Simulation summary

We ran GW (G₀W₀@PBE) on Zr2CaPbO6 (space group Cmmm, no. 65) and found that its computed direct gap Eg,dir is 3.880 eV. When Ga2InN3 (space group Cm, no. 8) (Cm-type order, 44% pairs of dissimilar atoms) is calculated with PET-OMAD-S (machine-learned potential), the V/N is 12.7 A^3/atom. When WC-type vanadium carbide is calculated with DFT (PBE), the V/N is 9.3 A^3/atom. In the lab, VC (Fm-3m) shows a volume of 9.14 Å³/atom (diffraction). When SnGeO4 (space group P21/c) is calculated with rigid-ion Morse (force field) (remark: without LO-TO splitting), the maximum zone-center phonon frequency (no LO-TO splitting) is 858 cm⁻¹. We ran EAM (force field) on C15 ZrFe2 (space group Fd-3m) (-0.75% uniaxial strain along [110]) and found that its strain-induced change in total energy is 0.654 meV/atom and its applied uniaxial stress (σ > 0 for tension) is -2.044 GPa. We ran MACE-MPA-0+D3(BJ) (machine-learned potential) on Sn3ZnO4 (space group Pmm2) and found that its formation energy from the elements is -1.38 eV per atom. When NbNO (space group I41md) is calculated with PET-OMAD-S (machine-learned potential), the V/N is 13.0 A^3/atom. Measurements on NbNO (P21/c) find a volume of 10.65 Å³/atom (diffraction). We ran DFT-LDA on CrWB2 (space group Amm2) (-1.2% biaxial strain in the (100) plane) and found that its V/N is 9.0 A^3/atom. We ran HSE06@PBE on a sheet of PtZrSe2Te2 (remark: doubtful) and found that its conduction band minimum below the vacuum level is 4.39 eV. We ran HSE06 hybrid DFT on CdI2-type hafnium diselenide and found that its computed band-gap energy is 0.89 eV. When it is measured, the band gap is 1.1 eV. When RuCoSi2 (space group P4/mmm) is calculated with optB88-vdW, the density of states N(E) averaged over approximately EF ± 0.2 eV is 0.423 states/eV per atom and the average Fermi velocity is 4.209 10⁵ m/s. We ran DFT (PBEsol) on ScIn2AlO6 (space group R3) (+3% uniaxial strain along [1-100]) and found that its V/N is 11.4 A^3/atom. When gamma-Ge3N4 (space group Fd-3m) is calculated with DFT-LDA, the computed band-gap energy is 2.13 eV. We ran r2SCAN meta-GGA on AlFe2V (space group Fm-3m, no. 225) (uniaxially strained by -3% along [001]) and found that its V/N is 11.1 A^3/atom. When wurtzite SiGe (biaxial ε∥ = +1.2%, (11-20) plane) is calculated with DFT (PBEsol) (remark: without LO-TO splitting), the maximum zone-center phonon frequency (no LO-TO splitting) is 402 cm⁻¹. Experimentally, Si0.5Ge0.5 (diamond-type random alloy, Fd-3m) has a highest zone-centre phonon of 490 cm⁻¹ (film, 300 K, Raman scattering). When a sheet of lead(II) chloride is calculated with r2SCAN meta-GGA, the effective mass of electrons is 0.44 mₑ. We ran r2SCAN meta-GGA on Pb3Sn2TiO9 (space group Pm) and found that its calculated density is 8.652 g/cm3, its mean nearest-neighbor separation is 2.066 angstrom, its lattice parameter a is 4.123 angstrom, its lattice parameter b is 4.040 angstrom, its cell parameter along the c axis is 12.11 angstrom and its interaxial angle β in the conventional cell is 90.57 °. When SnPb4S5 (space group I4/mmm, no. 139) is calculated with DFT (PBEsol), the V/N is 25.3 A^3/atom. We ran PBE+D3(BJ) on ReMoS2Se2 (space group P3m1, no. 156) and found that its lattice parameter a is 3.185 angstrom, its cell parameter along the c axis is 12.42 angstrom, its calculated density is 7.674 g/cm3 and its mean nearest-neighbor separation is 2.438 angstrom. We ran DFT (PBEsol) on VSnS4 (space group Cmmm) (at 0.5 GPa) and found that its distance from S to its farthest first-shell neighbor is 2.876 angstrom and its ΔV/V0 is -0.562 %. We ran DFT (PBE) on γ''-iron mononitride (biaxial ε∥ = +1.5%, (001) plane) and found that its density of states N(E) averaged over approximately EF ± 0.2 eV is 0.670 states/eV per atom, its average Fermi velocity is 3.557 10⁵ m/s, its strain-induced change in total energy is 3.300 meV/atom and its mean in-plane stress (negative in compression) is 3.816 GPa. When a sheet of Ge2SSe is calculated with DFT (PBEsol), the computed band-gap energy is 1.12 eV. We ran DFT (PBE) on a sheet of PtHf4S8TeSe (in-plane strain: +2.25%, biaxial) and found that its mean nearest-neighbor separation is 2.548 angstrom, its thickness d from the bottommost to the topmost atom is 3.497 angstrom, its minimum first-shell distance around Se is 2.660 angstrom and its distance from Se to its farthest first-shell neighbor is 2.737 angstrom. We ran r2SCAN meta-GGA on cesium sodium indium chloride (space group P4/mmm, no. 123) (at a pressure of 8 GPa) and found that its computed band-gap energy is 3.27 eV. Measurements on Cs2NaInCl6 (Fm-3m) at ambient pressure find an optical gap of 4.9 eV (powder, UV-vis absorption). We ran r2SCAN meta-GGA on Ir2TiHfSi4 (space group Pm, no. 6) (uniaxially strained by -1% along [010]) and found that its lattice parameter a is 4.694 angstrom, its lattice parameter b is 3.840 angstrom, its cell parameter along the c axis is 6.504 angstrom, its calculated density is 10.24 g/cm3, its mean nearest-neighbor separation is 2.415 angstrom and its minimum first-shell distance around Hf is 2.462 angstrom. We ran r2SCAN meta-GGA on Si7Ge (space group P-43m, no. 215) and found that its Hill shear modulus is 67.90 GPa, its VRH-averaged elastic modulus E is 164.3 GPa, its elastic stiffness c11 is 163.7 GPa, its elastic stiffness c12 is 59.60 GPa and its elastic stiffness c44 is 81.13 GPa. When FeC2N2S2 (space group P-1, no. 2) (biaxial ε∥ = -1.6%, (001) plane) is calculated with rVV10, the highest spin moment of any atom is 1.535 μ_B, the strain-induced change in total energy is 2.921 meV/atom and the mean in-plane stress (negative in compression) is -1.891 GPa. Measurements on unstrained FeC2N2S2 (C2/m) find an ordered moment of 4.95 μB (for Fe, 10 K, neutron powder diffraction). We ran PET-OMAD-S (machine-learned potential) on ZrHfN2 (space group P4/mmm, no. 123) and found that its lowest Γ-point phonon frequency excluding acoustic modes (imaginary reported as negative) is 171.8 cm⁻¹. When a sheet of tungsten disulfide is calculated with DFT (PBEsol), the computed band-gap energy is 1.94 eV. When rock-salt lithium chloride is calculated with HSE06 hybrid DFT, the computed direct gap Eg,dir is 7.867 eV. When it is measured, the band gap is 9.5 eV (NaCl structure, approximate value). When Cr6Cu2B4O17 (space group Cm, no. 8) is calculated with PBE+U, the V/N is 12.6 A^3/atom. We ran DFT (PBEsol) on L10 NiCu (space group P4/mmm, no. 123) (uniaxial [100] strain of +3%, laterally clamped) and found that its strain-induced change in total energy is 8.605 meV/atom and its applied uniaxial stress (σ > 0 for tension) is 8.059 GPa.